Compound, Symmetry, Case, expt., Theory, Calculated energy band gap [eV]
AgScSe2, P3m1, -, -, sX-LDA, 1.99
MgMoO4 (magnesium molybdate), P4/nbm, -, "MgMoO4 (C2/m): band gap 4.97 eV (single crystal, optical absorption edge)", HSE06, 3.44
ordered In0.5Al0.5P0.5As0.5, R3m, -, -, HSE06, 1.41
Pt3VSe6Te2, P3m1, under uniaxial strain of -1% in the [11-20] direction, -, PBEsol+DMFT, 0.00
V3TaTi2C4, P-3m1, under 12 GPa, -, AM05, 0.00
alpha-vanadium pentoxide, -, -, "band gap 2.24 eV (orthorhombic, semiconducting state, below transition temperature)", DD-RSH-CAM, 4.29
Ga2Al3B3As8, P-6m2, -, -, HSEsol, 0.00
shandite-type In2Ni3Se2, -, under uniaxial strain of -1% in the [1-100] direction, -, PBEsol, 0.00